First-principles data

1. Al2Co (space group I4/mmm, no. 139): HSE06 hybrid DFT density of states N(E) averaged over approximately EF ± 0.2 eV 0.305 states/eV per atom, avg. Fermi velocity vF 5.009 10⁵ m/s
2. Fe3MnN4 (space group Pc, no. 7): vdW-DF-cx density of states N(E) averaged over approximately EF ± 0.4 eV 0.731 states/eV per atom
3. InTeS (space group P21/c, no. 14): DFT (PBEsol) cell volume per atom 27.0 Å^3/atom
4. Co2Au2TeO6 (space group C2/m, no. 12), +1.5% biaxial strain in the (010) plane: r2SCAN meta-GGA highest spin moment of any atom 2.670 Bohr magnetons, mean biaxial stress (tension positive) 3.328 GPa
5. Pd3NbGe2 (space group P63/mmc, no. 194), on the lattice of NbNi3Ge2: r2SCAN meta-GGA ⟨dNN⟩ 2.434 Å, mean distance between the Pd site and its first-shell neighbors 2.645 Å
6. Ag2Cs3I (space group P4/mmm, no. 123), -3% uniaxial strain along [100]: r2SCAN meta-GGA cell volume per atom 45.3 Å^3/atom
7. V4Mo3Mn2 (space group P-3m1), at 8 GPa: r2SCAN meta-GGA density of states N(E) averaged over approximately EF ± 0.2 eV 0.461 states/eV per atom
8. Cd3SnSTe3 (space group P3m1, no. 156): r2SCAN meta-GGA (remark: doubtful: the gap is so narrow that the bands may be crossed or inverted) computed minimum vertical band gap 1.454 eV
9. CdSiP2 (space group P-4m2, no. 115): DFT (PBEsol) cell volume per atom 21.0 Å^3/atom
10. Co2CaAs2 (space group I4/mmm, no. 139), on the lattice of YCo2As2: DFT (PBEsol) net magnetization 0.24 μB per atom
11. C10H10Cl2CdN6O2 (space group P-1): DFT-LDA computed minimum vertical band gap 2.420 eV
12. AlCu2Co2Ir (space group Imm2, no. 44), at 12 GPa: HSE06 hybrid DFT density of states N(E) averaged over approximately EF ± 0.2 eV 0.246 states/eV per atom, spin polarization near the Fermi level -4.28 %, highest spin moment of any atom 2.154 Bohr magnetons
13. Ir2TiB4 (space group Immm, no. 71): DFT (PBEsol) cell volume per atom 9.4 Å^3/atom
14. CrV4Ti (space group F-43m, no. 216): DFT (PBEsol) (remark: without LO-TO splitting) top zone-centre optical mode 415 cm-1
15. BiFeLaBaO6 (space group Cm, no. 8): HSE06 hybrid DFT net magnetization 0.40 μB per atom
16. PbSrSbBr (space group R3m): rev-vdW-DF2 enthalpy of formation -1.15 eV/atom
17. Ti4Pt5Pd (space group P4/mmm): r2SCAN meta-GGA cell volume per atom 15.2 Å^3/atom
18. ZnRbCO3F (space group P-6m2, no. 187): r2SCAN meta-GGA (remark: doubtful) harmonic mean of the directional hole effective masses 2.405 m_e
19. quaternary Heusler CoFeCrGe: MACE-MPA-0 (machine-learned potential) cell volume per atom 11.7 Å^3/atom
20. C3NH5Br, sheet: r2SCAN meta-GGA VBM depth below vacuum 6.93 eV
21. Zn2CaS3 (space group C2/m, no. 12): HSE12 computed energy band gap 2.99 eV
22. V2Ca3O8 (space group C2, no. 5), on the lattice of Sr3V2O8: HSE06 hybrid DFT computed energy band gap 5.09 eV [experiment: unstrained V2Ca3O8 (R3c): optical gap 3.55 eV (powder, UV-vis diffuse reflectance onset)]
23. Fe2Pb2NaN3 (space group C2/c, no. 15): DFT (PBEsol) density of states N(E) averaged over approximately EF ± 0.4 eV 0.454 states/eV per atom
24. ordered Hf2NiAs0.75P0.25 (space group Cm, no. 8), +1.5% biaxial strain in the (001) plane: r2SCAN meta-GGA cell volume per atom 17.1 Å^3/atom
25. Pb4AgAuNi2 (space group P2/m, no. 10): r2SCAN meta-GGA computed energy band gap 0.00 eV
26. FeMn (space group Pm-3m): BEEF-vdW enthalpy of formation 0.11 eV/atom
27. WLu6O12 (space group R-3, no. 148): HSE06 hybrid DFT computed minimum vertical band gap 4.537 eV
28. ZnGeO3 (space group R32, no. 155), on the lattice of NiGeO3: SevenNet-l3i5 (machine-learned potential) elastic stiffness c44 69.01 GPa, isotropic Poisson ratio (VRH) 0.354, polycrystalline longitudinal elastic wave velocity vl 6.992 km s⁻¹, polycrystalline transverse sound velocity 3.321 km s⁻¹, elastic Debye temperature θD 518.6 K
29. TiRu2Ni (space group P4/mmm): PBEsol+DMFT maximum long-time d-shell magnetic moment in the paramagnetic phase 0.141 Bohr magnetons, maximum equal-time d-shell moment 1.575 Bohr magnetons, quasiparticle mass enhancement 1.230
30. NbTa5 (space group P-3m1, no. 164): r2SCAN meta-GGA lattice parameter along the a axis 4.683 Å, cell length c 5.714 Å, density 15.26 g cm⁻³, ⟨dNN⟩ 2.847 Å, shortest Nb–X distance (X in the first shell) 2.857 Å, longest Nb bond length in the first coordination shell 2.857 Å
31. Mo5Ge3 (space group I4/mcm, no. 140), at 4 GPa: r2SCAN meta-GGA cell volume per atom 14.8 Å^3/atom
32. Cs4IrS4 (space group C2/m), +3% uniaxial strain along [100]: DFT (PBEsol) (remark: not the ground state) highest spin moment of any atom 1.234 Bohr magnetons, energy relative to the unstrained structure 1.495 meV per atom, uniaxial tensile stress (negative in compression) 0.453 GPa